Simulation summary

When Bi2Ge2S5 (P-3m1, no. 164) is calculated with G0W0 from r2SCAN, the G₀W₀ onset energy for fast impact ionization by hot electrons is 4.36 eV, the calculated G₀W₀ bandgap E_g entering the impact ionisation rates is 1.01 eV, the hole energy at the onset of rapid impact ionization from G₀W₀ is 3.9 eV and the hot-electron lifetime 15 eV above the conduction band edge (G0W0) is 0.46 fs.
When AsMg2N3 (Cmc2_1, no. 36) is calculated with G0W0 from r2SCAN, the G₀W₀ onset energy for fast impact ionization by hot electrons is 10.03 eV, the calculated G₀W₀ bandgap E_g entering the impact ionisation rates is 4.73 eV, the hole energy at the onset of rapid impact ionization from G₀W₀ is 7.8 eV and the hot-electron lifetime 15 eV above the conduction band edge (G0W0) is 1.32 fs.
Experimentally, ZrW2O8 (P213) has a band gap of 4.0 eV. When zirconium tungstate (ZrW2O8) (C2/c, no. 15) is calculated with G0W0 from r2SCAN, the G₀W₀ onset energy for fast impact ionization by hot electrons is 8.97 eV, the calculated G₀W₀ bandgap E_g entering the impact ionisation rates is 5.48 eV, the hole energy at the onset of rapid impact ionization from G₀W₀ is 17.1 eV and the hot-electron lifetime 15 eV above the conduction band edge (G0W0) is 1.25 fs.
We ran G0W0 from r2SCAN on InS6Sc3 (I4_1/amd, no. 141) and found that its G₀W₀ onset energy for fast impact ionization by hot electrons is 6.7 eV, its hole energy at the onset of rapid impact ionization from G₀W₀ is 5.7 eV, its hot-electron lifetime 15 eV above the conduction band edge (G0W0) is 0.52 fs and its calculated G₀W₀ bandgap E_g entering the impact ionisation rates is 2.32 eV.
When SScSe (P-1, no. 2) is calculated with G0W0 from r2SCAN, the G₀W₀ onset energy for fast impact ionization by hot electrons is 4.86 eV, the calculated G₀W₀ bandgap E_g entering the impact ionisation rates is 1.99 eV, the hole energy at the onset of rapid impact ionization from G₀W₀ is 4.5 eV and the hot-electron lifetime 15 eV above the conduction band edge (G0W0) is 0.42 fs.
We ran G0W0 from r2SCAN on chalcopyrite MgSb2Sn and found that its G₀W₀ onset energy for fast impact ionization by hot electrons is 4.13 eV, its calculated G₀W₀ bandgap E_g entering the impact ionisation rates is 1.13 eV, its hole energy at the onset of rapid impact ionization from G₀W₀ is 3.0 eV and its hot-electron lifetime 15 eV above the conduction band edge (G0W0) is 0.42 fs.
When zinc-blende beryllium polonide is calculated with G0W0 from r2SCAN, the G₀W₀ onset energy for fast impact ionization by hot electrons is 6.12 eV, the calculated G₀W₀ bandgap E_g entering the impact ionisation rates is 2.69 eV, the hole energy at the onset of rapid impact ionization from G₀W₀ is 12.9 eV and the hot-electron lifetime 15 eV above the conduction band edge (G0W0) is 0.56 fs.
When MgHg2CdSe4 (I-42m) is calculated with G0W0 from r2SCAN, the G₀W₀ onset energy for fast impact ionization by hot electrons is 6.87 eV, the calculated G₀W₀ bandgap E_g entering the impact ionisation rates is 1.25 eV, the hole energy at the onset of rapid impact ionization from G₀W₀ is 3.9 eV and the hot-electron lifetime 15 eV above the conduction band edge (G0W0) is 0.64 fs.